{"formula": "trigonal Au7Pd2", "sg": "P-31m, no. 162", "xc": "HSE06", "calculated band gap [eV]": 0.00}
{"formula": "tetragonal CaMg5N2Bi2", "sg": "I4/mmm, no. 139", "xc": "PET-OMAD-S (machine-learned potential)", "bulk modulus [GPa]": 71}
{"formula": "rhombohedral VNb2S3", "sg": "R32, no. 155", "xc": "TM", "calculated band gap [eV]": 0.00}
{"formula": "HgZn4Se2Te3", "sg": "R3m", "case": "+2.4% uniaxial strain along [11-20], other dimensions held", "xc": "Stillinger-Weber (force field)", "remark": "without LO-TO splitting", "highest zone-center phonon [cm-1]": 306}
{"formula": "cubic Pb4Cr", "sg": "Im-3m, no. 229", "xc": "PBEsol", "remark": "not the ground state", "magnetic moment [μB/atom]": 0.66}
{"formula": "orthorhombic Rh4Nb3TaLa2", "sg": "C222, no. 21", "xc": "SG4", "calculated band gap [eV]": 0.00}
{"formula": "tetragonal ZnPdYGe2", "sg": "I-4m2, no. 119", "xc": "r²SCAN+SOC", "volume [Å³/atom]": 18.0}
{"formula": "Pb3O4", "sg": "Pbam", "case": "+1.5% uniaxial strain along [010]", "xc": "LDA", "energy relative to the unstrained cell [meV/atom]": 1.118, "uniaxial stress, positive in tension [GPa]": 1.468}
{"formula": "half-Heusler PdMgSb", "xc": "r²SCAN", "density [g/cm³]": 6.724, "mean distance to the nearest neighbour [Å]": 2.726, "lattice constant a [Å]": 6.295, "mean distance from the Pd site to its 8 nearest neighbours [Å]": 2.726, "lab value": "a = 6.284 Å (polycrystal, powder XRD)"}
{"formula": "Ni3In2Se2", "sg": "R-3m", "case": "-1.5% biaxial strain in the (11-20) plane", "xc": "optB88-vdW", "calculated band gap [eV]": 0.00}
{"formula": "tetragonal RhLaSi", "sg": "P4/nmm, no. 129", "case": "with the lattice vectors of CaRhSi", "xc": "PBEsol", "mean distance to the nearest neighbour [Å]": 2.632, "mean distance from the La site to its 14 nearest neighbours [Å]": 3.297}
{"formula": "rhombohedral Ir4As4TeSe3", "sg": "R3, no. 146", "xc": "evGW0@r²SCAN", "calculated band gap [eV]": 1.56}